a test of r2SCAN's magnetic order (no splitting calculated) gives Na$_3$VCl$_6$ in No. 14 a mean altermagnetic splitting in HSE06 of 0.000 eV.
r2SCAN+U gives Ba2NiReO6 in Fm-3m a density of 7.81 g/cm³, an energy above competing phases of 29 meV/atom and a states at Fermi level of 0.49 per eV per atom.
DFT-r2SCAN gives Li$_2$Cu(CN)$_3$ in No. 8 a density of 2.20 g/cm³ and a cohesive energy of 5.05 eV/atom.
r2SCAN+rVV10 predicts that W$_3$O$_4$Cl$_8$ in No. 1 has a density of 4.50 g/cm³, an energy above competing phases of 16 meV/atom and a cohesive energy of 4.71 eV/atom.
HSEsol predicts that KCu3S2 in P-3m1 has a calculated band gap of 2.34 eV. When KCu3S2 (C2/m) is measured, the band gap is 1.46 eV (powder, UV-vis absorption).
PBE0 predicts that behierite (TaBO$_4$) has a calculated least direct gap of 6.09 eV, a density of 8.05 g/cm³ and an energy above competing phases of -63 meV/atom. As measured, it has a density of 7.86 g/cm³ (behierite).
DFT-PBE predicts that Ba$_2$CdP$_2$ in No. 36 has a volume of 30.9 Å³/atom.
r2SCAN+U predicts that Cr1 O4 Ru1 in I4₁md has a density of 5.88 g/cm³ and a states at Fermi level of 0.335 per eV per atom.
DFT-r2SCAN gives B$_2$O$_3$ in No. 43 a calculated band gap of 6.37 eV. Measurements on B2O3 (phase not stated) find a band gap of 9.0 eV.
r2SCAN+rVV10 predicts that CsRb$_2$Br$_3$ in No. 139 has an energy of formation of -1.98 eV/atom.
DD-RSH-CAM with spin-orbit coupling gives SrLa$_2$H$_8$ in No. 139 a calculated band gap of 1.29 eV.
r2SCAN+U gives CoGeO$_3$ in No. 161 a density of 6.23 g/cm³.
HSEsol predicts that ZnBeSe2 in I-42d has a volume of 19.3 Å³/atom.
r2SCAN+rVV10 gives Hg$_2$As$_3$I in No. 15 a net moment of 0.00 μB/atom.
r2SCAN+rVV10 gives PbCO3 in P21/m a volume of 13.5 Å³/atom. Experimentally, PbCO3 (Pnma) has a volume of 13.54 Å³/atom (diffraction).
rev-vdW-DF2 gives YAuTe$_2$ in No. 12 a net moment of 0.00 μB/atom.